Calculated properties

| Compound | Symmetry | Method | Volume per atom [Å³/atom] | experiment |
|---|---|---|---|---|
| CoNiAc2O6 | R-3, rhombohedral | r2SCAN | 11.9 | - |
| NiCr2SiO6 | P-1 | PBEsol | 9.8 | - |
| BaSrFe4O8 | P-31m | r2SCAN+U | 14.9 | volume 14.88 Å³/atom (diffraction) |
| HgNb | P4/nmm, tetragonal | r2SCAN | 19.4 | - |
| VScGe | P4/nmm, tetragonal | PBEsol | 16.6 | - |
| bismuth(I) bromide | C2/m, monoclinic | r2SCAN+D4 | 35.5 | - |
| mercury(II) telluride | C2/c, monoclinic | r2SCAN | 33.1 | HgTe (F-43m): volume 33.70 Å³/atom (diffraction) |
| SnMnTe5 | I-4, tetragonal | r2SCAN+rVV10 | 33.5 | - |
| AlLiSCl2 | Cc, monoclinic | r2SCAN | 23.4 | - |
| CuMo2Cl7 | P21/m | r2SCAN | 26.3 | - |
| Rh2MnMg | P4/mmm, tetragonal | r2SCAN | 14.3 | - |
| VScCl4 | P2/c, monoclinic | r2SCAN+U+rVV10 | 22.4 | - |
| Tl3Rb | P63/mmc, hexagonal | r2SCAN | 38.3 | - |
| CuCsTe | Cmcm, orthorhombic | r2SCAN | 41.1 | - |
| La2SbO2 | I4/mmm, tetragonal | r2SCAN | 23.1 | - |
| Cr2ZnSe2S2 | F-43m, cubic | r2SCAN | 19.3 | - |
| SnMgNa2 | F-43m, cubic | r2SCAN | 24.2 | SnMgNa2 (P63/mmc): volume 27.85 Å³/atom (293 K, diffraction) |
| Os2KO6 | P63/mmc, hexagonal | PBE | 14.5 | Os2KO6 (Fd-3m): volume 14.25 Å³/atom (diffraction) |
| Ge2AsS2 | R3m, rhombohedral | PBE | 21.8 | - |
| Ba3HgTa2O9 | P-3m1 | HSE06 | 14.8 | - |
| AuTlSe | Pmma, orthorhombic | r2SCAN+rVV10 | 27.2 | - |
| VFe3Mn2O8 | Cm, monoclinic | r2SCAN+U | 11.0 | - |
| Os2Ni3O8 | P1, triclinic | r2SCAN+U | 10.3 | - |
| MnNa2H2O | Cc, monoclinic | HSE06 | 12.6 | - |
| V2CrScO6 | Ibca, orthorhombic | r2SCAN+U | 10.7 | - |
| VCsF3 | R-3m, rhombohedral | r2SCAN+U | 16.7 | - |
| Pt3Te4 | P-3m1, trigonal | r2SCAN+rVV10 | 24.7 | Pt3Te4 (R-3m): volume 23.21 Å³/atom (diffraction) |
| IrCaGe3 | I4mm, tetragonal | r2SCAN | 19.5 | - |
| KBe2CN3 | Cmcm | r2SCAN+rVV10 | 13.4 | - |
| SrMo2O2(P2O7)2 | P21/c | r2SCAN+U | 12.8 | - |
| GdCdTl | P63mc | r2SCAN | 25.9 | - |
| CrB-type scandium monosilicide | - | r2SCAN | 18.1 | - |